Calculated properties

| formula | space group | system | observed | method | remark | result |
|---|---|---|---|---|---|---|
| C1 Ge1 Pb2 | #156 | - | - | r2SCAN+SOC | - | mean atomic volume 24.8 Å³/atom |
| CaZn2In | Fm-3m | - | - | rSCAN | - | mean atomic volume 20.3 Å³/atom |
| Y-Ru-In compound YRuIn5 | #123 | - | - | r2SCAN | - | E_f -0.40 eV atom⁻¹ |
| O5 Sb1 Ta1 | #85 | - | - | SevenNet-0 (machine-learned potential) | - | single-crystal elastic constant C44 41.83 GPa; Γ-point frequency of the computational cell's topmost phonon branch 893.3 cm-1; Poisson's ratio (Voigt–Reuss–Hill average) 0.199; longitudinal wave speed c_L in a polycrystal 4.214 km s⁻¹; speed of sound (shear waves, polycrystal) 2.582 km s⁻¹; Debye temperature from elastic constants 352.3 K |
| CsMgP | P4/nmm | - | - | SCAN+rVV10 | - | mean atomic volume 28.5 Å³/atom |
| CsLiO | P4/nmm | - | - | B3PW91 | - | theoretical E_g 3.28 eV |
| titanium molybdenum phosphide (TiMoP) | #59 | - | - | MS-B86bl | - | density of states within about 0.2 eV of the Fermi energy 0.626 states/eV per atom |
| Sc-Fe compound ScFe | #221 | - | - | r2SCAN+rVV10 | - | mean atomic volume 16.8 Å³/atom |
| Mn-Au-Ga compound MnAu2Ga | #225 | fixed MnCu2Ga cell | - | HSEsol | - | density of states within about 0.2 eV of the Fermi energy 0.263 states/eV per atom; degree of spin polarisation around E_F -23.67 %; maximum spin magnetic moment on a single atom 4.034 μ_B |
| Au2 S1 Se3 Sn1 Zn1 | #8 | - | - | MS2 | doubtful: it includes the strain energy of another functional's geometry | E_f -0.16 eV atom⁻¹ |
| radium hafnium oxide (RaHfO3) | #221 | - | - | PBEsol | - | mean atomic volume 14.8 Å³/atom |
| strontium silver oxide (SrAgO2) | #12 | -1.2% strain applied along the [001] axis | - | r2SCAN | - | a 7.273 angstrom; lattice parameter b 9.515 angstrom; unit cell dimension c 3.544 angstrom; ρ 6.162 g/cc; mean nearest-neighbor separation 2.172 angstrom; shortest bond length from Ag to its first coordination sphere 2.051 angstrom |
| C1 N5 Ta6 | #187 | - | - | PET-OMat-S (machine-learned potential) | - | softest optical mode frequency at q = 0 (negative if unstable) 63.12 cm-1 |
| zinc phosphide (ZnP2) | #194 | fixed HgP2 cell | - | MACE-MPA-0 (machine-learned potential) | doubtful: it relaxed to a cell whose proportions differ from the given one's by over 8% | softest optical mode frequency at q = 0 (negative if unstable) -88.86 cm-1 |
| vanadium aluminum carbide (VAlC2) | #156 | - | - | TM | - | density of states within about 0.2 eV of the Fermi energy 0.347 states/eV per atom; Fermi-surface average of v_F 3.395 10⁵ m/s |
| ZnAsSe2S | P-1 | - | - | r2SCAN+D3(BJ) | doubtful | electron band mass 0.19 m0 |
| Cu-Pt-Sn compound CuPtSn8 | #21 | - | - | r2SCAN | - | a 6.387 angstrom; lattice parameter b 11.71 angstrom; unit cell dimension c 6.411 angstrom; ρ 8.367 g/cc; mean nearest-neighbor separation 2.782 angstrom |
| Hf2 S2 Se4 Zr1 | #5 | - | - | HISS | - | theoretical E_g 1.55 eV |
| yttrium nickel oxide (Y3Ni2O6) | #139 | - | - | PBEsol | - | ρ 6.224 g/cc; mean nearest-neighbor separation 2.059 angstrom; a 3.789 angstrom; unit cell dimension c 17.85 angstrom; mean Y-site bond distance (CN = 8) 2.418 angstrom |
| Nb2CSb MAX phase | P63/mmc | - | - | PBEsol | - | softest optical mode frequency at q = 0 (negative if unstable) 85.17 cm-1; phonon resistivity ρ_ph perpendicular to c at T = 300 K 39.60 μΩ-cm; phonon-induced electrical resistivity in the c direction at 300 K 23.39 μΩ-cm; electron-phonon coupling constant λ 0.653; electron mean free path λ (300 K) 4.242 nm |
| Al1 As2 B4 Sb3 | #44 | - | - | SevenNet-0 (machine-learned potential) | - | Debye temperature from elastic constants 334.5 K |
| As3 P1 Se2 Te2 Zr4 | #1 | - | - | HSE06 | - | mean atomic volume 21.1 Å³/atom |
| Be2 Cd1 Se2 Te1 | #36 | - | - | r2SCAN+D4 | - | E_f -0.73 eV atom⁻¹ |
| Ni-Pt compound NiPt | #221 | fixed NiAl cell | unstrained Ni0.5Pt0.5 (alloy, Fm-3m): saturation moment per atom 0.22 μB (average moment per atom) | HISS | - | net magnetic moment μ 0.68 Bohr magnetons per atom |